DFT results

| compound | space group | system | method | theoretical E<sub>g</sub> [eV] | observed |
|---|---|---|---|---|---|
| YInN2 | Cm | - | r2SCAN | 1.7 | - |
| Ag5 Cl2 P1 S4 | Amm2, #38 | ε_[001] = +1%, uniaxial | r2SCAN | 1.8 | unstrained Ag5 Cl2 P1 S4 (Amm2): optical gap = 2.71 eV (at room temperature, by diffuse reflectance) |
| Cd4 S2 Se1 Te1 | Cm, #8 | biaxially strained by -1% in the (001) plane | HSE06@PBE | 1.1 | - |
| Cd1 S1 Se1 Zn1 | Pmm2, #25 | - | r²SCANh | 2.0 | Cd0.5Zn0.5S0.5Se0.5 (wurtzite, P63mc): band gap = 2.45 eV (film, 300 K, optical transmission) |
| macedonite (lead titanate) | - | biaxially strained by -0.5% in the (110) plane | PW91 | 1.7 | - |
| Mo1 Se4 Te4 W3 | Cm, #8 | - | HSE06@PBE | 1.0 | - |
| Cl1 F1 K2 O4 S2 | Pm, #6 | ε_[100] = -1%, uniaxial | PBEsol | 1.7 | - |
| BiSbO<sub>4</sub> (bismuth antimonate) | Cmmm, #65 | ε = +2.4% along [010], all other strain components zero | GW (G0W0 from PBE) | 1.7 | - |
| Cd4MgTe5 | R3m | - | PBEsol | 0.9 | - |
| Ge1 Si6 Sn1 | Pm, #6 | ε_[010] = +1.5%, uniaxial | PBEsol | 0.2 | - |
| S2 Se2 Sn1 Zr1 | Pm, #6 | biaxially strained by +3.6% in the (100) plane, cell otherwise fixed | r²SCAN+rVV10 | 0.0 | - |
| wurtzite CdO | P63mc | +2% biaxial strain in the (11-20) plane | PBE+D3 | 0.0 | unstrained CdO (Fm-3m): band gap = 0.8 eV |
| C4 Pb1 Si3 | R3m, #160 | lattice fixed to that of GeSi<sub>3</sub>C<sub>4</sub> | LDA | 0.0 | - |
| Ba2 O6 Sn1 Zr1 | P4/mmm, #123 | lattice fixed to that of Pb<sub>2</sub>ZrSnO<sub>6</sub> | HSE06@PBE | 4.5 | unstrained BaZr0.5Sn0.5O3 (alloy, Pm-3m): band gap = 4.2 eV (UV-vis diffuse reflectance at room temperature) |
| CuTaCo2 | P4/mmm | - | r²SCAN+rVV10 | 0.0 | - |
| Ga1 O3 Sc1 | C2/m, #12 | lattice fixed to that of InGaO<sub>3</sub> | PBEsol | 3.6 | - |
| Ti2GaC MAX phase | P63/mmc | +3.6% shear strain between [0001] and [11-20] | PBEsol | 0.0 | - |
| PtSe2 | - | sheet | PBEsol | 1.4 | - |
| C7 Pb1 Si4 | P-6, #174 | at 2 gigapascals | HSE06@PBE | 0.8 | - |
| trigonal GST-147 | - | - | r²SCAN+rVV10 | 0.3 | GeSb4Te7 (amorphous): optical gap = 0.5 eV (film, optical transmission) |
| NiI<sub>2</sub> (nickel iodide) | - | two-dimensional structure | WC | 0.3 | - |
| Au1 Ir1 Mo6 | Pm-3, #200 | biaxially strained by +3% in the (110) plane | rev-vdW-DF2 | 0.0 | - |
| SrHfO<sub>3</sub> (strontium hafnate) | P4/mbm, #127 | - | HSE06@PBE | 5.5 | SrHfO3 (cubic perovskite, Pm-3m): band gap = 6.1 eV |
| BaBeS4 | P21/c | - | PBEsol | 0.7 | - |